According to DFT (PBEsol), ZrSi2C3 [Pmm2] has a mean atomic volume of 12.1 Å³ per atom.
At the hybrid DFT (HSE06) level, WTi5C6 [P-6m2] shows a mean atomic volume of 10.5 Å³ per atom.
According to HSE06+D3(BJ), MgSnO3 [P21/m] (-1.5% biaxial strain in the (001) plane) has a mean atomic volume of 13.1 Å³ per atom.
At the DFT (r2SCAN) level, Sr2ZnMoO6 [I4/m] shows a mean atomic volume of 12.4 Å³ per atom. In experiments on it, the volume is 12.46 Å³/atom (diffraction).
At the DFT-LDA level, LaScGa2 [P4/mmm] (-1% uniaxial strain along [001]) shows a mean atomic volume of 20.9 Å³ per atom.
At the PBEsol+U level, NaCuGa2O4 [P-6m2] shows a mean atomic volume of 11.6 Å³ per atom.
At the DFT (r2SCAN) level, BaPb2SrO4 [P4/mmm] shows a mean atomic volume of 18.5 Å³ per atom.
At the DFT (r2SCAN) level, CsLuSTe [R3m] shows a mean atomic volume of 32.7 Å³ per atom.
According to DFT (PBEsol), Cd4Hg3S6Se [R3m] (at 2 GPa) has a mean atomic volume of 24.7 Å³ per atom.
At the DFT (r2SCAN) level, Ag2CuIn [P4/mmm] shows a mean atomic volume of 16.9 Å³ per atom.
At the hybrid DFT (HSE06) level, CaBi [P63/mmc] (+1.6% (0001) biaxial strain) shows a mean atomic volume of 35.9 Å³ per atom.
According to optPBE-vdW, Cu2AuIn [P4/mmm] has a mean atomic volume of 16.2 Å³ per atom.
According to PET-OMat-S (machine-learned potential), Cd3Zn2Se2Te3 [Imm2] (-1% (010) biaxial strain) has a mean atomic volume of 30.5 Å³ per atom.
According to DFT (PBEsol), Pt2B [Pnnm] has a mean atomic volume of 12.9 Å³ per atom.
At the hybrid DFT (HSE06) level, AgCd2AlSe4 [I-42m] shows a mean atomic volume of 26.9 Å³ per atom.
At the EAM (force field) level, TaPt [Pmma] (uniaxial strain ∥ [001]: +1%) (remark: doubtful: it relaxed to a cell whose proportions differ from the given one's by over 8%) shows a mean atomic volume of 16.7 Å³ per atom.